DFT results

Within r2SCAN, Au2 Sn1 (space group Fm-3m) is found to have a near-Fermi-level density of states (DOS, window half-width ≈ 0.2 eV) of 0.352 states/eV per atom, an average Fermi velocity of 12.36 10⁵ m/s, a single-crystal elastic constant C11 of 88.18 GPa, a single-crystal elastic constant C12 of 93.18 GPa and a single-crystal elastic constant C44 of -2.28 GPa.
Co4 Ta5 W1 (space group P4/mmm) (lattice fixed to that of Ta5WMo4) was studied in HISS, where its theoretical bandgap energy equals 0.0 eV.
Within LAK, Mo1 Nb2 Ru1 (space group P4/mmm) is found to have a theoretical bandgap energy of 0.0 eV.
Experimentally, ScB12 (Fm-3m) at ambient pressure has a volume of 7.80 Å³/atom (diffraction). scandium dodecaboride (space group Fm-3m) (at 1.5 gigapascals) was studied in PBEsol, where its average volume per atom equals 8 Å3/atom.
C2H6Zn (space group P21/c) was studied in TASK, where its theoretical Eg^dir equals 6.335 eV.
Within PBEsol, Al1 Se4 W1 (space group Cmmm) is found to have a frequency of the lowest Γ-point optical mode (negative values denote imaginary frequencies) of -97.16 cm⁻¹.
Within r2SCAN, NiAs-type barium monoxide (at 12 gigapascals) is found to have an average volume per atom of 18 Å3/atom.
Within LDA, Cr3 Hf2 N6 Nb1 (space group P3m1) is found to have a near-Fermi-level density of states (DOS, window half-width ≈ 0.4 eV) of 0.502 states/eV per atom, a spin polarization around the Fermi energy of 24.15 % and a largest local spin magnetic moment μ_spin of 1.916 Bohr magnetons.
Within HSE06+D3(BJ), Mo2 Se8 V1 Zr1 (space group Pmm2) is found to have a heat of formation of -0.8 eV atom⁻¹.
Within r2SCAN+SOC, Al8 Ni3 Rh3 Ru2 (space group P4/mmm) (+0.5% (001) biaxial strain) is found to have a near-Fermi-level density of states (DOS, window half-width ≈ 0.4 eV) of 0.330 states/eV per atom, an elastic strain energy of 0.735 meV atom⁻¹ and an average in-plane stress (tensile positive) of 1.700 GPa.
Measurements on Nb2O5 (B, C2/c) find a refractive index of 2.64 (at 632.8 nm). Within PBEsol, Nb2O5 (space group Pnma) is found to have an absorption edge at α = 10 μm⁻¹ of 3.871 eV, an optical reflectance for 589 nm light of 16.02 %, a refractive index at 589 nm of 2.335, an extinction coefficient k at 589 nm of 0.000 and a refractive index at 193 nm of 1.907.
Within r2SCAN, Ag2 Sc3 Si4 (space group C2/m) is found to have an average volume per atom of 18 Å3/atom.
Zr3Pt3Al2Ga (space group Amm2) was studied in MACE-MPA-0 (machine-learned potential), where its heat of formation equals -1.0 eV atom⁻¹.
Within LDA, Cr1 Ga1 Se3 (space group P21/m) (FM spin arrangement) is found to have a largest local spin magnetic moment μ_spin of 3.152 Bohr magnetons.
Cu6AlSn (space group P-6m2) was studied in r2SCAN, where its bulk modulus B equals 139 GPa.
Within PET-OMat-S (machine-learned potential), Au4 Li1 Mn1 Zn2 (space group P4/mmm) (remark: not the ground state) is found to have a bulk modulus B of 96 GPa.
Within PBEsol, Ag1 Cu1 Hg1 S4 Si1 (space group I-4) is found to have a heat of formation of -0.4 eV atom⁻¹.
ordered Hf0.25Zr0.75O2 (space group R-3m) was studied in MACE-MPA-0 (machine-learned potential) (remark: without LO-TO splitting), where its maximum zone-center phonon frequency (no LO-TO splitting) equals 648 cm⁻¹.
Cr1 S1 Se1 (space group P3m1) (lattice fixed to that of VSeS) was studied in LDA, where its near-Fermi-level density of states (DOS, window half-width ≈ 0.2 eV) equals 1.099 states/eV per atom, its average Fermi velocity equals 2.197 10⁵ m/s, its spin polarization around the Fermi energy equals 46.33 % and its largest local spin magnetic moment μ_spin equals 1.509 Bohr magnetons.
Within PET-OMat-S+D3(BJ) (machine-learned potential), Mg1 S6 Se1 Zn6 (space group R3m) (+2% biaxial strain in (0001), no Poisson relaxation) is found to have an elastic strain energy of 8.388 meV atom⁻¹ and an average in-plane stress (tensile positive) of 3.146 GPa.
Experimentally, MoO3 (P21/c) at ambient pressure has a volume of 13.34 Å³/atom (diffraction). β′-molybdenum(VI) oxide (at 3 gigapascals) was studied in r2SCAN, where its average volume per atom equals 12 Å3/atom.
Within PBEsol, Ga4PAsSb2 (space group Amm2) (at 1 GPa) is found to have a bulk modulus B of 66 GPa.
Fe4 Mo1 V5 (space group P4/mmm) was studied in PBEsol, where its VRH Young's modulus equals 210.0 GPa, its single-crystal elastic constant C11 equals 348.2 GPa, its single-crystal elastic constant C12 equals 193.7 GPa, its single-crystal elastic constant C13 equals 163.1 GPa, its single-crystal elastic constant C33 equals 369.4 GPa and its single-crystal elastic constant C44 equals 69.93 GPa.
ordered Cd0.625Hg0.375S (space group P3m1) (+0.8% (11-20) biaxial strain) was studied in r2SCAN, where its theoretical bandgap energy equals 0.6 eV.
ordered Ta0.5Nb0.5Co2 (space group P-3m1) was studied in HSE06, where its theoretical bandgap energy equals 0.0 eV.
Within r2SCAN, ordered Si0.5Ge0.5 (space group P63mc) is found to have a bulk modulus B of 84 GPa.
Experiment gives unstrained LaCuO2 (R-3m) a volume of 18.10 Å³/atom (diffraction). 3R-LaCuO2 (+0.8% (10-10) biaxial strain) was studied in r2SCAN+D4, where its average volume per atom equals 18 Å3/atom.
Within r2SCAN, Cd5 Hg1 O6 (space group C2/m) (+0.8% (001) biaxial strain) is found to have a maximum first-shell bond length around cadmium of 2.398 Å and a lattice strain perpendicular to the (001) planes of -0.897 %.
Within HSE06, Ba2NiAg3Si2 (space group P3m1) is found to have a near-Fermi-level density of states (DOS, window half-width ≈ 0.2 eV) of 0.318 states/eV per atom, a G_Hill of 21.72 GPa, a VRH Young's modulus of 57.29 GPa, a single-crystal elastic constant C11 of 106.5 GPa, a single-crystal elastic constant C12 of 47.59 GPa and a single-crystal elastic constant C13 of 21.09 GPa.
ZrVNi2Si4 (space group P4mm) was studied in PBEsol+SOC, where its net spin moment equals 0.1 μ_B/atom.
Within PBEsol, ScGaBr6 (space group Fm-3m) (remark: doubtful) is found to have a hole effective mass (harmonic mean over directions) of 1.013 mₑ.
Within r2SCAN, Cu6 Ni1 Zn1 (space group P4/mmm) (+1.5% (001) biaxial strain) is found to have an average volume per atom of 12 Å3/atom.